How well do first-principles methods describe Sr2ZnO2Cl2 (I4/mmm)?

Lattice constant c: calculated: r²SCAN 15.3 Å | measured: 15.201 Å (powder, 295 K, X-ray diffraction)
Lattice constant a: calculated: r²SCAN 4.062 Å | measured: 4.07 Å (powder, 295 K, X-ray diffraction)
Band gap: calculated: optB86b-vdW 1.75 eV; HSE 3.36 eV; BLYP 1.70 eV; GGA-PBEsol 1.75 eV; HSEsol 3.43 eV; PBEsol+SOC 1.64 eV; r2SCAN-L 2.04 eV; HISS 4.21 eV; r2SCAN+rVV10 2.37 eV; r²SCAN 2.35 eV; DD-r2SCANH with spin-orbit coupling 4.87 eV; DFT-LDA 1.63 eV; an optimally tuned hybrid with spin-orbit coupling 4.20 eV | measured: 3.66 eV (powder, 295 K, diffuse reflectance)